beta′-molybdenum trioxide, under 4.5 GPa pressure
functional: PET-OMAD-S (machine-learned potential)
volume per atom: 12 A^3/atom
experimental value: MoO3 (P21/c) at ambient pressure: volume 13.34 Å³/atom (diffraction)

Mn₃As₂O₈ (P-1)
functional: hybrid DFT (HSE06)
remark: not the ground state
formation energy: -1.7 eV per atom
experimental value: Mn3As2O8 (phase not stated): formation enthalpy -2366.3 kJ/mol (single crystal, 298.15 K)